Computed values

| Formula | Space group | System | experimental value | Theory | Remark | Calculated Eg [eV] |
|---|---|---|---|---|---|---|
| ZnCd3S2Se2 | I4/mmm, tetragonal | - | - | PBE | - | 0.0 |
| CaBaF2I2 | R3m, rhombohedral | - | - | LDA | - | 3.2 |
| Ti3VS5Se3 | P3m1 | on the lattice of Mo3VS5Se3 | - | optB86b-vdW | - | 0.0 |
| Li2Fe3TeO8 | P63mc | - | - | r2SCAN | doubtful: the cell isn't fully relaxed | 0.0 |
| quartz (SiO2) | P3_121, trigonal | under uniaxial strain of -1% in the [0001] direction | unstrained SiO2 (quartz, P3121): band gap = 9.0 eV (approximate) | PBE0@PBE | - | 8.5 |
| Ti2ZrHfO8 | Pmmm, orthorhombic | - | - | HSE06+D3(BJ) | - | 3.3 |
| CuGaO2 | R3m | +2.4% biaxial strain in the (10-10) plane | unstrained CuGaO2 (Pna21): band gap = 1.47 eV (powder, diffuse reflectance absorption edge) | LDA | - | 0.0 |
| NiTeSe | P3m1, trigonal | - | - | WC | - | 0.0 |
| cubic ReO3 | Pm-3m | - | band gap = 0 eV (metallic, no gap) | PW91 | - | 0.0 |
| NbYO4 | Cmmm, orthorhombic | at 2.5 GPa | NbYO4 (C2/c) at ambient pressure: band gap = 4.1 eV (powder, absorption edge and luminescence excitation) | GW (G0W0@PBE) | - | 3.5 |
| Fe3RuN | C2, monoclinic | - | - | HSE06 | - | 0.0 |
| SnGe4Te5 | Cm | +2.4% biaxial strain in the (001) plane | - | HSE06@PBE | doubtful: the step to a band edge, which was taken from another method's bands, may not hold here | 0.8 |
| Ti2ZrPb3O9 | P4mm, tetragonal | - | - | PBEsol+U | - | 2.3 |
| Mo2S3Se | P3m1, trigonal | - | Mo2S3Se (alloy, P63/mmc): optical gap = 1.79 eV (1 layer, photoluminescence) | PBE | - | 0.0 |
| 2H-MoTe2 | - | at 1.5 GPa | MoTe2 (2H, P63/mmc) at ambient pressure: band gap = 1.0 eV | GW (G0W0@PBE) | - | 0.9 |
| Ti2ZrO | Cmmm, orthorhombic | - | - | PBE | - | 0.0 |
| Mn2ZnCoGe2 | P-6m2 | - | - | AM05 | - | 0.0 |
| WTe2 | - | 2D slab | - | HSE06@PBE | - | 1.7 |
| AgCu2Al6 | P2/m | - | - | r2SCAN | - | 0.0 |
| ZrWSi | P3m1 | - | - | SCAN | - | 0.0 |
| ReTi3S8 | P-6m2, hexagonal | cell parameters taken from Mo3ReS8 | - | PBE | - | 0.0 |
| TiHfN | Cmmm, orthorhombic | under uniaxial strain of -1.5% in the [100] direction | - | optB88-vdW | - | 0.0 |
| tetragonal BiOCl | P4/nmm, tetragonal | at 2 GPa | BiOCl (P4/nmm): band gap = 3.21 eV (undoped) | revPBE+D3(BJ) | - | 2.8 |
| AlGa3O6 | R3, rhombohedral | - | Al0.5Ga1.5O3 (alloy, monoclinic beta, C2/m): band gap = 5.15 eV (film, XPS energy loss onset) | PBE0@PBE | - | 5.4 |